MgPb3S4 (space group P4/mmm), +1% biaxial strain in the (001) plane by HSE06 -> cell parameter a 4.177 Å, c lattice constant 11.54 Å, theoretical density 6.383 g/cm3, avg. NN distance rNN 2.730 Å, shortest bond length from Mg to its first coordination sphere 2.569 Å, largest Mg–ligand distance in the first coordination shell 2.954 Å
InTlHf2Sc4 (space group P4/mmm), -0.75% biaxial strain in the (001) plane by r²SCAN -> cell parameter a 3.283 Å, c lattice constant 33.87 Å, theoretical density 7.789 g/cm3, avg. NN distance rNN 3.130 Å, shortest bond length from Hf to its first coordination sphere 3.161 Å, largest Hf–ligand distance in the first coordination shell 3.283 Å
Mn4Pt2CuAg (space group C222) by r²SCAN -> cell parameter a 5.385 Å, b-axis lattice constant 8.045 Å, c lattice constant 5.392 Å, theoretical density 11.11 g/cm3, avg. NN distance rNN 2.662 Å
Sb3Ga3N5As (space group P3m1), at 3 GPa by r²SCAN+D3(BJ) -> cell parameter a 3.219 Å, c lattice constant 21.84 Å, theoretical density 6.094 g/cm3, avg. NN distance rNN 2.036 Å, shortest bond length from Ga to its first coordination sphere 1.864 Å, largest Ga–ligand distance in the first coordination shell 1.878 Å
CoI3 (space group C2/m), -1.6% uniaxial strain along [010] by r²SCAN+rVV10 -> cell parameter a 6.674 Å, b-axis lattice constant 11.32 Å, c lattice constant 6.834 Å, theoretical density 5.933 g/cm3, avg. NN distance rNN 2.584 Å, shortest bond length from I to its first coordination sphere 2.583 Å
GaIn3Se3S (space group Cm), -2% biaxial strain in the (100) plane by HSE06+D3 -> cell parameter a 17.23 Å, b-axis lattice constant 3.835 Å, c lattice constant 6.659 Å, theoretical density 5.196 g/cm3, avg. NN distance rNN 2.507 Å, shortest bond length from Se to its first coordination sphere 2.440 Å
Mg2CrTaN4 (space group P2/m), -0.75% uniaxial strain along [100] by HSE06 -> cell parameter a 5.159 Å, b-axis lattice constant 3.051 Å, c lattice constant 5.311 Å, theoretical density 7.077 g/cm3, avg. NN distance rNN 2.103 Å, shortest bond length from Mg to its first coordination sphere 2.169 Å
PbGeSeO6 (space group P312), -1.5% uniaxial strain along [0001] by HSE06 -> cell parameter a 4.924 Å, c lattice constant 5.434 Å, theoretical density 6.619 g/cm3, avg. NN distance rNN 1.890 Å, shortest bond length from Pb to its first coordination sphere 2.537 Å, largest Pb–ligand distance in the first coordination shell 2.537 Å
Li2BeSiTe4 (space group P1) by PBEsol -> cell parameter a 7.246 Å, b-axis lattice constant 7.328 Å, c lattice constant 8.875 Å, theoretical density 4.126 g/cm3, avg. NN distance rNN 2.458 Å, shortest bond length from Be to its first coordination sphere 2.263 Å
AuCs5O2Se (space group P4/mmm) by r²SCAN -> cell parameter a 5.910 Å, c lattice constant 9.726 Å, theoretical density 4.753 g/cm3, avg. NN distance rNN 2.740 Å
Co3Ti3Ge2Si (space group P-62m), -1% uniaxial strain along [11-20] by PBEsol -> cell parameter a 6.070 Å, c lattice constant 3.674 Å, theoretical density 7.034 g/cm3, avg. NN distance rNN 2.417 Å, shortest bond length from Co to its first coordination sphere 2.326 Å, largest Co–ligand distance in the first coordination shell 2.906 Å
AgRu2Al3In (space group Amm2), +3.6% biaxial strain in the (001) plane by r²SCAN -> cell parameter a 4.803 Å, b-axis lattice constant 4.796 Å, c lattice constant 19.46 Å, theoretical density 7.494 g/cm3, avg. NN distance rNN 2.641 Å, shortest bond length from Ag to its first coordination sphere 2.710 Å
Be2Zn3S5 (space group R3m), -1.2% uniaxial strain along [0001] by HSE06 -> cell parameter a 3.687 Å, c lattice constant 44.77 Å, theoretical density 3.539 g/cm3, avg. NN distance rNN 2.201 Å, shortest bond length from Be to its first coordination sphere 2.070 Å, largest Be–ligand distance in the first coordination shell 2.217 Å
Ag3BiSe4 (space group I-42m), -1.2% biaxial strain in the (001) plane by r²SCAN -> cell parameter a 6.031 Å, c lattice constant 12.38 Å, theoretical density 6.256 g/cm3, avg. NN distance rNN 2.622 Å, shortest bond length from Se to its first coordination sphere 2.609 Å, largest Se–ligand distance in the first coordination shell 2.711 Å
InScY6N8 (space group C2/m), -1% biaxial strain in the (001) plane by r²SCAN -> cell parameter a 22.02 Å, b-axis lattice constant 3.382 Å, c lattice constant 5.960 Å, theoretical density 6.052 g/cm3, avg. NN distance rNN 2.375 Å, shortest bond length from Sc to its first coordination sphere 2.314 Å
SnGeTe3 (space group P-31m), -3% biaxial strain in the (0001) plane by r²SCAN+rVV10 -> cell parameter a 6.950 Å, c lattice constant 7.385 Å, theoretical density 6.173 g/cm3, avg. NN distance rNN 2.637 Å, shortest bond length from Sn to its first coordination sphere 3.051 Å, largest Sn–ligand distance in the first coordination shell 3.051 Å
Sn3Sc4Ge (space group Pmm2), -1% uniaxial strain along [001] by r²SCAN -> cell parameter a 4.052 Å, b-axis lattice constant 4.207 Å, c lattice constant 10.56 Å, theoretical density 5.614 g/cm3, avg. NN distance rNN 2.853 Å, shortest bond length from Sn to its first coordination sphere 2.842 Å
Ga3In2P4Sb (space group R3m) by r²SCAN -> cell parameter a 4.081 Å, c lattice constant 50.14 Å, theoretical density 4.714 g/cm3, avg. NN distance rNN 2.440 Å
Ru4Rh2NiAl7 (space group C2/m) by r²SCAN -> cell parameter a 12.56 Å, b-axis lattice constant 4.190 Å, c lattice constant 8.883 Å, theoretical density 7.827 g/cm3, avg. NN distance rNN 2.539 Å, β angle of the conventional unit cell 128.9 degrees
SbI3Cl8 (space group P-1) by r²SCAN+D3(BJ) -> cell parameter a 7.049 Å, b-axis lattice constant 7.056 Å, c lattice constant 7.697 Å, theoretical density 3.470 g/cm3, avg. NN distance rNN 2.423 Å, shortest bond length from I to its first coordination sphere 2.357 Å [observed: a = 7.09 Å (single crystal, single-crystal X-ray diffraction, on the paper's own axes)]
In2Ga3As2Bi3 (space group Imm2), -1.5% biaxial strain in the (001) plane by r²SCAN -> cell parameter a 4.338 Å, b-axis lattice constant 4.348 Å, c lattice constant 31.87 Å, theoretical density 6.717 g/cm3, avg. NN distance rNN 2.652 Å, shortest bond length from In to its first coordination sphere 2.659 Å
AlRbSe2O8 (space group P-3m1), at 16 GPa by r²SCAN -> cell parameter a 5.102 Å, c lattice constant 6.565 Å, theoretical density 4.469 g/cm3, avg. NN distance rNN 1.714 Å, shortest bond length from O to its first coordination sphere 1.613 Å, largest O–ligand distance in the first coordination shell 1.616 Å
Ni2PdSi2 (space group I4/mmm), at 6 GPa by r²SCAN -> cell parameter a 3.541 Å, c lattice constant 10.01 Å, theoretical density 7.412 g/cm3, avg. NN distance rNN 2.344 Å, shortest bond length from Si to its first coordination sphere 2.244 Å, largest Si–ligand distance in the first coordination shell 2.245 Å
Cu2EuBaSe2F2 (space group P4mm), -1% biaxial strain in the (001) plane by PBEsol -> cell parameter a 4.023 Å, c lattice constant 8.946 Å, theoretical density 7.022 g/cm3, avg. NN distance rNN 2.491 Å, shortest bond length from F to its first coordination sphere 2.462 Å, largest F–ligand distance in the first coordination shell 2.845 Å
SnTa4C2As (space group P-6m2), +2.4% biaxial strain in the (0001) plane by r²SCAN -> cell parameter a 3.379 Å, c lattice constant 12.41 Å, theoretical density 12.74 g/cm3, avg. NN distance rNN 2.372 Å, shortest bond length from As to its first coordination sphere 2.664 Å, largest As–ligand distance in the first coordination shell 2.664 Å
ZrCoGe (space group Pnma), -2% uniaxial strain along [010] by r²SCAN -> cell parameter a 6.570 Å, b-axis lattice constant 3.845 Å, c lattice constant 7.237 Å, theoretical density 8.094 g/cm3, avg. NN distance rNN 2.487 Å, shortest bond length from Zr to its first coordination sphere 2.719 Å
Ni2VSi (space group P21/m) by r²SCAN -> cell parameter a 4.905 Å, b-axis lattice constant 3.723 Å, c lattice constant 5.198 Å, theoretical density 7.124 g/cm3, avg. NN distance rNN 2.339 Å, β angle of the conventional unit cell 105.3 degrees
Fe4MnV5 (space group P4/mmm) by r²SCAN (remark: doubtful) -> cell parameter a 2.952 Å, c lattice constant 14.80 Å, theoretical density 6.865 g/cm3, avg. NN distance rNN 2.551 Å
In3Co (space group P42/mnm), +0.75% uniaxial strain along [110] by r²SCAN -> cell parameter a 6.832 Å, c lattice constant 7.062 Å, theoretical density 8.130 g/cm3, avg. NN distance rNN 2.600 Å, shortest bond length from Co to its first coordination sphere 2.583 Å, largest Co–ligand distance in the first coordination shell 2.964 Å [observed: unstrained In3Co (P42/mnm): a = 6.828, c = 7.091 Å (single crystal, single-crystal XRD)]
Sr3V2O8 (space group C2), -1.6% biaxial strain in the (001) plane by PBEsol -> cell parameter a 9.525 Å, b-axis lattice constant 5.487 Å, c lattice constant 7.461 Å, theoretical density 4.637 g/cm3, avg. NN distance rNN 1.883 Å, shortest bond length from V to its first coordination sphere 1.703 Å
Nb4MoSi3C8 (space group P3m1) by r²SCAN -> cell parameter a 3.222 Å, c lattice constant 22.41 Å, theoretical density 5.340 g/cm3, avg. NN distance rNN 1.981 Å, shortest bond length from Si to its first coordination sphere 1.913 Å, largest Si–ligand distance in the first coordination shell 1.946 Å
GaMo4GeC2 (space group P-6m2), -4.5% uniaxial strain along [0001] by r²SCAN -> cell parameter a 3.168 Å, c lattice constant 12.16 Å, theoretical density 8.644 g/cm3, avg. NN distance rNN 2.262 Å, shortest bond length from Ge to its first coordination sphere 2.638 Å, largest Ge–ligand distance in the first coordination shell 2.638 Å